| formula | space group | system | measured | method | remark | result |
|---|---|---|---|---|---|---|
| tetragonal GdPd2Si2 | I4/mmm, No. 139 | -4.5% uniaxial strain along [001] | - | GGA-PBEsol | - | electronic DOS in a window of about ±0.2 eV centered on the Fermi energy 0.472 states/eV per atom; near-EF spin polarization -12.50 %; maximum spin magnetic moment on a single atom 7.010 Bohr magnetons; E_strain 13.10 meV/atom; σ_uniaxial (tensile > 0) -5.433 GPa |
| rhombohedral I6PbPd | R-3m, No. 166 | - | - | HSE | doubtful: the k-mesh, or the interpolation on it, may be too coarse | electronic DOS in a window of about ±0.2 eV centered on the Fermi energy 0.137 states/eV per atom |
| tetragonal InNSc2Y | P4/mmm, No. 123 | +3% biaxial strain in the (100) plane | - | OFR2 | - | electronic DOS in a window of about ±0.2 eV centered on the Fermi energy 0.530 states/eV per atom; E_strain 21.55 meV/atom; avg. in-plane stress (+ = tension) 5.901 GPa |
| monoclinic Se4V2Zn | C2/m, No. 12 | +1% biaxial strain in the (001) plane | - | BEEF-vdW | - | electronic DOS in a window of about ±0.2 eV centered on the Fermi energy 0.503 states/eV per atom |
| Zr2SnC MAX phase | P63/mmc | - | Young's modulus = 178 GPa | GGA-PBEsol | - | electronic DOS in a window of about ±0.2 eV centered on the Fermi energy 0.403 states/eV per atom; Hill shear modulus 90.43 GPa; E_VRH 223.2 GPa; elastic constant C11 250.4 GPa; elastic constant C12 67.08 GPa; elastic constant C13 93.46 GPa |
| tetragonal Cu3MnTi4 | P4/mmm, No. 123 | - | - | GGA-PBEsol | - | electronic DOS in a window of about ±0.2 eV centered on the Fermi energy 1.014 states/eV per atom; near-EF spin polarization 4.43 %; maximum spin magnetic moment on a single atom 0.432 Bohr magnetons |
| orthorhombic Ge2IrPd2SiTi3 | Amm2, No. 38 | - | - | r²SCAN | - | electronic DOS in a window of about ±0.2 eV centered on the Fermi energy 0.712 states/eV per atom |
| tetragonal Bi2SnZn | I-42d, No. 122 | - | - | r²SCAN | - | electronic DOS in a window of about ±0.2 eV centered on the Fermi energy 0.056 states/eV per atom |